[HSE12s] cubic ordered Ga0.5Al0.5Ni [Fm-3m]: D(E) averaged from about 0.2 eV below to about 0.2 eV above EF = 0.284 states/eV per atom, average band velocity magnitude at EF = 10.74 10⁵ m/s
[N12-SX] SrMnIn3 [Pm-3m], +2% uniaxial strain along [001]: max. atomic spin moment ms = 3.004 μ_B
[rev-vdW-DF2] 1T-hafnium(IV) telluride [P-3m1]: atomic volume = 29.8 A^3/atom
[r²SCAN+D3(BJ)] monoclinic Zr2VS4Se2 [Cm]: net spin moment = 0.11 μB/atom
[DFT-r2SCAN] W2RuCo5 [Amm2], -1.5% uniaxial strain along [010]: computed band gap Eg = 0.00 eV
[EAM (force field)] monoclinic Fe4Pt3Pd2 [C2/m]: bulk modulus B = 216 GPa
[rVV10] monoclinic iron dichloride [P21] (remark: not the ground state): atomic volume = 21.2 A^3/atom [experiment: FeCl2 (R-3m): volume 21.91 Å³/atom (diffraction)]
[DFT-PBEsol] orthorhombic Mo2TiVO8 [Cmmm] (remark: not the ground state): computed band gap Eg = 0.00 eV
[PET-OMAD-S (machine-learned potential)] monoclinic ordered GaAs0.125P0.375Sb0.5 [C2]: enthalpy of formation = -0.23 eV atom⁻¹
[rMS-RPBEl] monoclinic Au2SnBi [Cm]: computed band gap Eg = 0.00 eV
[DFT-r2SCAN] rhombohedral LiOsF6 [R-3] (remark: doubtful: two programs disagree under PBEsol): atomic volume = 12.2 A^3/atom
[DFT-HSE06] orthorhombic ordered Mg0.5Cd0.5Se [Amm2], +0.5% (100) biaxial strain: computed min. direct gap = 2.335 eV, median photon energy hν for optical transitions = 6.707 eV, energy relative to the unstrained structure = 0.074 meV per atom, average of the two in-plane principal stresses (tension taken as positive) = 0.186 GPa
[DFT-PBEsol] trigonal CoPt2Ni9 [P-3m1], +0.5% (0001) biaxial strain: cell length a = 5.063 Å, c lattice constant = 6.138 Å, density ρ = 11.91 g/cm^3, mean NN distance = 2.479 Å, d_min(Co–first shell) = 2.464 Å, longest Co–X distance (X = first-shell neighbor) = 2.532 Å
[DFT (LDA)] orthorhombic indium monobromide [Cmcm]: lowest ω_opt(Γ) (< 0 if imaginary) = 24.23 cm-1
[DFT-HSE06] hexagonal ordered Hf0.5Zr0.5CuGa [P-6m2], -0.5% [0001] uniaxial strain: computed band gap Eg = 0.00 eV
[DFT-r2SCAN] orthorhombic CsAuMnTe2 [Cmme], magnetic configuration: parallel: computed band gap Eg = 1.36 eV
[DFT-HSE06] tetragonal RbCo2Se2 [I4/mmm]: D(E) averaged from about 0.2 eV below to about 0.2 eV above EF = 0.260 states/eV per atom, spin polarization ratio near the Fermi energy = -38.80 %, max. atomic spin moment ms = 2.263 μ_B [experiment: ordered moment 0.59 μB (single crystal, for Co, SQUID-VSM magnetisation)]
[DFT-r2SCAN] orthorhombic Ca2AlNS2 [Cmc21]: enthalpy of formation = -1.88 eV atom⁻¹
[DFT (LDA)] monoclinic Co3CuSe4S4 [C2/m]: D(E) averaged from about 0.4 eV below to about 0.4 eV above EF = 0.653 states/eV per atom
[r²SCAN+rVV10] monoclinic Ca2IrAlO6 [C2/m]: net spin moment = 0.20 μB/atom
[HSE06+D3] monoclinic C2H10N2OSe3W [P21/c], with the lattice vectors of C2H10N2OS3W: computed min. direct gap = 2.784 eV
[rVV10] cubic xenon [Fm-3m]: atomic volume = 54.2 A^3/atom
[GLLB-SC] AgZnNbO4 [I-4], +0.75% biaxial strain in the (001) plane: computed min. direct gap = 4.983 eV
[DFT-PBEsol] 21H-carborundum [P3m1], -1.5% (0001) biaxial strain: lowest ω_opt(Γ) (< 0 if imaginary) = 43.82 cm-1, one-third of the trace of the high-frequency dielectric tensor = 7.112, directionally averaged long-wavelength refractive index = 2.667, double refraction (ne − no) = 0.066 [experiment: unstrained SiC (3C, F-43m): electronic permittivity 6.52 (300 K); unstrained SiC (phase not stated): refractive index 2.65 (powder); unstrained SiC (α (4H or 6H)): size of the birefringence 0.043 (single crystal, at 589 nm)]